First-principles data

formula & symmetry & system & method & remark & result & experiment \\
\hline
trigonal KZnLaH6 & P3m1 & - & PBEsol & without LO-TO splitting & highest-frequency Γ mode without LO–TO splitting 1305 cm-1 & - \\
monoclinic SnSi3O8 & C2 & - & rigid-ion Morse (force field) & - & lowest zone-center optical phonon frequency (negative if imaginary) 87.31 cm-1 & - \\
trigonal Ge3Si5 & P3m1 & ε_biax = -1% in the (0001) plane & Tersoff (force field) & - & strain energy 2.699 meV/atom; average in-plane stress (tensile positive) -2.094 GPa & - \\
molybdenum diselenide & - & 2D sheet & LDA & - & conduction band minimum below the vacuum level 4.19 eV & - \\
orthorhombic TiCoNi2Al2 & Amm2 & P = 12 GPa & PBEsol & - & atomic volume 11.5 Å^3/atom & - \\
CdHgSeTe & R3m & +0.5% uniaxial strain along [0001] & PET-OMAD-S (machine-learned potential) & - & strain energy 0.142 meV/atom; uniaxial tensile stress (negative in compression) 0.278 GPa & - \\
RbMnAlF6 & Imma & - & PBE+U & - & formation energy from the elements -3.45 eV per atom & - \\
triclinic LiCuMn2O4 & P-1 & - & PBE & without LO-TO splitting & highest-frequency Γ mode without LO–TO splitting 710 cm-1 & - \\
cubic calcium titanate & Pm-3m & - & HSE06+D3(BJ)-ATM & - & computed E_gap 3.39 eV & CaTiO3 (Pnma): band gap 3.4 eV (single crystal) \\
monoclinic TiVSi4 & P2/c & under uniaxial strain of -2% in the [100] direction & LDA & - & DOS near E_F (about ±0.4 eV) 0.366 states/eV per atom; strain energy 4.273 meV/atom; uniaxial tensile stress (negative in compression) -5.279 GPa & - \\
CuAu-ordered GaAlAs2 & P-4m2 & +2% (001) biaxial strain, out-of-plane dimension fixed & PET-OMat-S (machine-learned potential) & - & lowest zone-center optical phonon frequency (negative if imaginary) 89.12 cm-1 & - \\
cubic LaCd3 & Fm-3m & P = 3 GPa & r²SCAN & - & atomic volume 23.9 Å^3/atom & - \\
Ba2SrTi3O9 & Cmmm & - & r²SCAN & - & cell length a 5.618 Å; lattice constant b 16.84 Å; lattice parameter c 3.969 Å; density ρ 5.749 g/cm^3; mean nearest-neighbor separation 2.142 Å; shortest Ba–neighbor distance in the first coordination shell 2.806 Å & - \\
Hf4Al2CN & P-3m1 & - & MS2 & - & DOS near E_F (about ±0.2 eV) 0.324 states/eV per atom & - \\
AuI2Cl & Cmcm & at 1.5 GPa & r²SCAN & - & computed smallest direct gap 0.338 eV & - \\
tetragonal InGaB2N4 & I-4 & P = 10 GPa & optB88-vdW & - & computed E_gap 2.91 eV & - \\
orthorhombic CdZnSnO4 & Pmma & under uniaxial strain of +3% in the [001] direction & PBEsol & doubtful & m_h* (harmonic average over directions) 2.801 m₀ & - \\
In2B3N3P2 & Cm & at 5 GPa & PET-OMAD-S (machine-learned potential) & - & atomic volume 11.2 Å^3/atom & - \\
tetragonal Ba3TiO5 & I4/mcm & ε_biax = +1% in the (110) plane & PBE & - & conduction-band effective mass 1.41 m₀ & - \\
gallium telluride & - & 2D sheet, isotropic in-plane strain of -0.75% & WC & - & computed E_gap 1.43 eV & - \\
Al3InAs4 & P-43m & on the lattice of InGa3As4 & r²SCAN+D4 & without LO-TO splitting & highest-frequency Γ mode without LO–TO splitting 373 cm-1 & - \\
orthorhombic KScZr2O6 & Pmm2 & - & PBE & - & computed smallest direct gap 3.886 eV & - \\
tetragonal NaAuSe & P4/nmm & - & PBEsol & doubtful & arithmetic mean of the Voigt and Reuss shear moduli 13.40 GPa; VRH Young's modulus 36.43 GPa; elastic modulus C11 62.72 GPa; elastic modulus C12 34.12 GPa; elastic modulus C13 32.80 GPa; elastic modulus C33 63.98 GPa & - \\
rhombohedral Mn2ZrTiO6 & R3 & ε_biax = +3.6% in the (0001) plane & RPBE & not the ground state & total magnetic moment per atom 1.00 μB/atom & - \\
rhombohedral bismuth(III) sulfide & R-3m & - & PBE+D3(BJ) & without LO-TO splitting & highest-frequency Γ mode without LO–TO splitting 264 cm-1 & - \\
hexagonal Rb4FeBi2 & P6_3/mmc & - & PBE & - & total magnetic moment per atom 0.47 μB/atom & - \\
tetragonal ScZnInC2 & P-4m2 & - & PBE & - & cell length a 3.815 Å; lattice parameter c 5.363 Å; density ρ 5.302 g/cm^3; mean nearest-neighbor separation 2.269 Å & - \\
hexagonal WReS4 & P-6m2 & - & rev-vdW-DF2 & - & DOS near E_F (about ±0.2 eV) 0.546 states/eV per atom; spin polarisation of the electronic states near the Fermi level 15.15 %; largest atomic spin magnetic moment 0.397 μB & - \\
rhombohedral GeSi4C5 & R3m & - & GFN1-xTB (tight binding) & - & conduction-band effective mass 0.48 m₀ & - \\
monoclinic scandium aluminate & Cm & under uniaxial strain of -1.6% in the [100] direction & LDA & doubtful: the differences between the cells may be largely numerical noise or rounding & conduction-band effective mass 1.60 m₀ & - \\
rhombohedral Si2GeSn & R3m & under uniaxial strain of +0.5% in the [0001] direction & PBEsol & - & atomic volume 24.4 Å^3/atom & - \\
tin diselenide & - & 2D sheet, isotropic in-plane strain of +0.5% & RPBE & - & computed E_gap 0.92 eV & - \\